Compound & Symmetry & System & observed & Method & Remark & Theoretical band gap [eV] \\
\hline
orthorhombic lithium iron oxide (LiFeO3) & Pnna & (100) face, 7.1 Å film & - & DFT-r2SCAN & not the ground state & 0.38 \\
trigonal barium zinc antimonide (BaZn2Sb2) & P-3m1 & (11-20) face, 9.1 Å film & - & DFT-HSE06 & - & 1.22 \\
VO2 & I4/m & (100) surface, 15.0 Å film & bulk VO2 (monoclinic): band gap = 0.6 eV (semiconducting phase, approximate value) & DFT-HSE06 & doubtful & 0.35 \\
tetragonal Mg-Sc-Fe compound MgSc2Fe & P4/mmm & (110) face, 4.4 Å film & - & DFT-HSE06 & - & 0.00 \\
orthorhombic Mg-La-Co compound MgLa2Co2 & Immm & - & - & DFT-r2SCAN & - & 0.00 \\
Zr5Al3 & I4/mcm & (101) surface, 12.0 Å film & - & MS-PBEl & - & 0.00 \\
Pt2AgB & P21/m & (100) surface, 11.2 Å film & - & HSEsol & - & 0.00 \\
tetragonal beryllium silver tin sulfide (BeAg2SnS4) & I-4 & (100) face, 8.4 Å film & - & DFT-r2SCAN & - & 1.56 \\
rock-salt ScAs & - & (001) face, 8.1 Å film & bulk ScAs (Fm-3m): band gap = 0 eV (metallic, no gap) & DFT-HSE06 & - & 0.00 \\
monoclinic Li-Pb compound Li8Pb3 & C2/m & (110) face, 12.1 Å film & - & HISS & - & 0.00 \\
monoclinic ordered Cd0.8Hg0.2S0.8Te0.2 & Cm & - & - & HISS & - & 1.30 \\
tetragonal scandium platinum arsenide (ScPt5As) & P4/mmm & - & - & DFT-HSE06 & - & 0.00 \\
monoclinic ordered In0.2Ga0.2Al0.6Sb & Cm & (010) face, 6.6 Å film & - & HSE03 & - & 0.48 \\
CuHg2BSe4 & C2 & - & - & DFT-HSE06 & - & 0.73 \\
Ag2InGaSeTe3 & P1 & - & - & r2SCANh & - & 1.11 \\
rhombohedral cesium neodymium sulfide (CsNdS2) & R-3m & (11-20) face, 6.3 Å film & - & r2SCAN+SOC & - & 1.05 \\
monoclinic magnesium lead selenide (Mg3Pb4Se7) & C2/m & (110) face, 8.0 Å film & - & DFT-HSE06 & - & 2.51 \\
AgSeO3 & P21/m & sheet, 1 layer & - & HSE03 & - & 0.00 \\
Co-Pt compound Co2Pt & - & (110) thin film, about 7 Å thick ({100} on the underlying cubic axes), with Ni for the outermost Co & - & DFT-HSE06 & - & 0.00 \\
orthorhombic Ag2SiSTe2 & Cmc21 & - & - & DFT-HSE06 & - & 1.39 \\
monoclinic potassium iridium bromide (K2IrBr6) & C2/m & (001) face, 5.9 Å film & - & DFT-HSE06 & doubtful & 1.05 \\
HfTaSi & Ima2 & - & - & N12 & - & 0.00 \\
Ag2SiAs2 & I-42d & (110) surface, 9.6 Å film & - & sX-LDA & - & 1.37 \\
rhombohedral Au-Cu-Sn compound AuCu2Sn3 & R-3 & (11-20) face, 3.6 Å film & - & DFT-HSE06 & - & 0.00 \\